Task: estimate the vdW-DF2 result for MoCo (P4/mmm, tetragonal) (remark: without LO-TO splitting).
Answer: highest-frequency Γ mode without LO–TO splitting 210 cm-1

Task: estimate the r²SCAN result for moissanite-6H (SiC) (under biaxial strain of +3% in the (11-20) plane, other dimensions fixed) (remark: without LO-TO splitting).
Answer: highest-frequency Γ mode without LO–TO splitting 885 cm-1
Experimentally, unstrained SiC (3C (zinc blende), F-43m) has a highest zone-centre phonon of 797.5 cm⁻¹ (292 K, FTIR reflectance).

Task: estimate the rVV10 result for Ba3Bi2Se6 (R-3m, rhombohedral) (remark: without LO-TO splitting).
Answer: highest-frequency Γ mode without LO–TO splitting 170 cm-1

Q: What does rVV10 give for HfTi2Te6 (P-31m, trigonal) (remark: without LO-TO splitting)?
A: The highest-frequency Γ mode without LO–TO splitting is 230 cm-1.

Q: What does r²SCAN give for In7N2P4As (R3m) (remark: without LO-TO splitting)?
A: The highest-frequency Γ mode without LO–TO splitting is 516 cm-1.

Q: What does r²SCAN give for MgCu2SiSe4 (Pmn2_1, orthorhombic) (sheared by +6.75% between the [010] and [100] axes) (remark: without LO-TO splitting)?
A: The highest-frequency Γ mode without LO–TO splitting is 413 cm-1.

Q: What does SOGGA give for K5H4Cl (Immm, orthorhombic) (remark: without LO-TO splitting)?
A: The highest-frequency Γ mode without LO–TO splitting is 713 cm-1.

Q: What does DFT-LDA give for ZnMoO4 (I4_1/a, tetragonal) (pressure: 12 GPa) (remark: without LO-TO splitting)?
A: The highest-frequency Γ mode without LO–TO splitting is 853 cm-1.
In experiments on ZnMoO4 (P2/c) at ambient pressure, the highest zone-centre phonon is 878 cm⁻¹ (powder, FT-Raman).

Q: What does DFT-LDA give for PbCdBr2I2 (C2/m, monoclinic) (remark: without LO-TO splitting)?
A: The highest-frequency Γ mode without LO–TO splitting is 142 cm-1.

Q: What does r²SCAN give for Zn7S2Se3Te2 (R3m, rhombohedral) (remark: without LO-TO splitting)?
A: The highest-frequency Γ mode without LO–TO splitting is 327 cm-1.

Q: What does r²SCAN give for Ca4Pd4MgZn (C2/m, monoclinic) (remark: without LO-TO splitting)?
A: The highest-frequency Γ mode without LO–TO splitting is 291 cm-1.

Q: What does GGA-PBEsol give for PdTl2F6 (Fm-3m, cubic) (remark: without LO-TO splitting)?
A: The highest-frequency Γ mode without LO–TO splitting is 585 cm-1.

Task: estimate the r2SCAN+D3(BJ) result for W4S7Se (Cm, monoclinic) (remark: without LO-TO splitting).
Answer: highest-frequency Γ mode without LO–TO splitting 440 cm-1

Q: What does GGA-PBEsol give for NiAuIn (Imma, orthorhombic) (ε_[010] = +3%, uniaxial) (remark: without LO-TO splitting)?
A: The highest-frequency Γ mode without LO–TO splitting is 249 cm-1.

Task: estimate the SevenNet-l3i5 (machine-learned potential) result for Ba3Au2Zn2As4 (P-3m1, trigonal) (ε_[1-100] = -1.5%, uniaxial) (remark: without LO-TO splitting).
Answer: highest-frequency Γ mode without LO–TO splitting 164 cm-1

Task: estimate the MACE-MPA-0 (machine-learned potential) result for AgBGeO4 (I-4) (remark: without LO-TO splitting).
Answer: highest-frequency Γ mode without LO–TO splitting 902 cm-1

Task: estimate the MACE-MPA-0 (machine-learned potential) result for Ba2Ag (I4/mmm, tetragonal) (remark: without LO-TO splitting).
Answer: highest-frequency Γ mode without LO–TO splitting 76 cm-1

Task: estimate the GGA-PBEsol result for La2FeZnO6 (R-3) (at 20 GPa) (remark: without LO-TO splitting).
Answer: highest-frequency Γ mode without LO–TO splitting 793 cm-1

Q: What does GGA-PBEsol give for ScAlN2 (P4/mmm, tetragonal) (+3.6% biaxial strain parallel to (001)) (remark: without LO-TO splitting)?
A: The highest-frequency Γ mode without LO–TO splitting is 656 cm-1.

Task: estimate the EAM (force field) result for Ag2Cu (I4/mcm, tetragonal) (remark: without LO-TO splitting).
Answer: highest-frequency Γ mode without LO–TO splitting 285 cm-1

Q: What does r²SCAN give for Cd5Se3Te2 (R3m, rhombohedral) (ε_[0001] = +0.75%, uniaxial) (remark: without LO-TO splitting)?
A: The highest-frequency Γ mode without LO–TO splitting is 193 cm-1.

Task: estimate the r²SCAN result for Cu2InAlO4 (P2/m, monoclinic) (remark: without LO-TO splitting).
Answer: highest-frequency Γ mode without LO–TO splitting 721 cm-1

Q: What does rVV10 give for Ga4TeSeS2 (Cm) (-1% biaxial strain in the (100) plane) (remark: without LO-TO splitting)?
A: The highest-frequency Γ mode without LO–TO splitting is 320 cm-1.

Q: What does r²SCAN give for Ru4NiRh3P4 (P-43m, cubic) (remark: without LO-TO splitting)?
A: The highest-frequency Γ mode without LO–TO splitting is 391 cm-1.